According to LDA, Cu2NbSi [Cmcm] has a shear modulus of elasticity of 93 GPa and an elastic modulus of 243 GPa. At the r²SCAN level, the RbNaTlGaF6 (110) surface [F-43m] shows an E_vac − E_VBM of 7.08 eV. At the r²SCAN level, the FeNiGa6 (111) surface [Pmn21] (remark: on the FeGa2 side of (111), with the saddle 0.72 eV below the gas) shows a H2 dissociation barrier starting from the gas-phase molecule at the r2SCAN level of 0 eV. At the r²SCAN (on a learned potential's structures, which DFT didn't relax again where its forces were small, with any size correction from that potential's own relaxations) level, Y3AlO6 [Pnma] (ion: Cu, by: interstitial, directions: 1) shows a migration energy E_m of Cu_i along the easiest route of 2.01 eV. At the r²SCAN+rVV10 level, Li2In5As3Te4 [Cmc21] shows a shear modulus of elasticity of 15 GPa and an elastic modulus of 40 GPa. According to r²SCAN, the BaLa4Au4 (010) surface [Immm] has a surface energy σ of 0.45 J m⁻². At the r²SCAN+rVV10 level, CsRbBa3IrTa3O13 [Amm2] shows a magnetization M of 0.00 μB per atom. At the HSE06 level, BeAl2SiP4 [Pc] shows a formation energy per atom of -0.57 eV/atom. At the revTPSS level, Sc4Zr2Nb4GeC8 [P2/m] shows a magnetization M of 0.00 μB per atom. At the r²SCAN level, Si5O9Te [P21] shows a bulk modulus of 20 GPa. At the PBEsol level, Li3V4B10F2 [R-3m] shows a ρ_calc of 4.00 g/cc, a decomposition energy (negative if stable) of 27 meV atom⁻¹ and a DOS at the Fermi level of 0.24 per eV per atom. At the r²SCAN level, Cu2MnTi3Se8 [R-3m] shows a mean atomic volume of 20.9 Å^3/atom. According to r²SCAN+U+rVV10, Ca7MnTaW7O32 [P1] has a ρ_calc of 6.43 g/cc and a decomposition energy (negative if stable) of 45 meV atom⁻¹. Experimentally, GaS (P63/mmc) has a smallest direct gap of 3.05 eV (hexagonal) and a band gap of 2.5 eV. At the HSE06 level, 2H-gallium monosulfide shows a computed min. direct gap of 2.61 eV and a computed electronic band gap E_g with SOC included of 2.30 eV. At the r²SCAN+rVV10 level, ThRh2As [Pna21] shows a magnetization M of 0.00 μB per atom. At the r²SCAN+rVV10 level, Cs2MgBr2Cl2 [I4/mmm] shows a ρ_calc of 3.64 g/cc, a decomposition energy (negative if stable) of 52 meV atom⁻¹ and a cohesive energy per atom of 3.39 eV/atom. According to r²SCAN+rVV10, CdSiTe3 [C2/m] has a ρ_calc of 5.03 g/cc, a decomposition energy (negative if stable) of 186 meV atom⁻¹ and a cohesive energy per atom of 2.78 eV/atom. At the r²SCAN level, CsSr2Au3 [Cmcm] shows a mean atomic volume of 32.7 Å^3/atom. According to r²SCAN, Ni2Pt3 [P-1] has a formation energy per atom of -0.07 eV/atom. According to PBEsol ΔSCF, scaled to measurement, Cs2SrCaBr6 [P21/c] has a predicted lowest Ce³⁺ 4f → 5d excitation energy of 3.67 eV. At the r²SCAN level, MgNi3B2 [P6222] shows a ρ_calc of 6.27 g/cc, a decomposition energy (negative if stable) of -119 meV atom⁻¹, a cohesive energy per atom of 5.05 eV/atom and a DOS at the Fermi level of 0.21 per eV per atom. At the r²SCAN level, Be4BCl3F8 [Amm2] shows a ρ_calc of 1.89 g/cc, a decomposition energy (negative if stable) of 24 meV atom⁻¹ and a cohesive energy per atom of 4.90 eV/atom. According to r²SCAN, AcZrO2N [Pc] has a shallow-donor binding energy in the hydrogenic effective-mass approximation of 5.2 meV, a donor Bohr radius of 25.4 Å and a static permittivity ε_s in the screened Coulomb potential of a point charge of 55.2. According to r²SCAN+U, NiV2O6 [C2/m] has a surface V_O formation energy of 3.82 eV.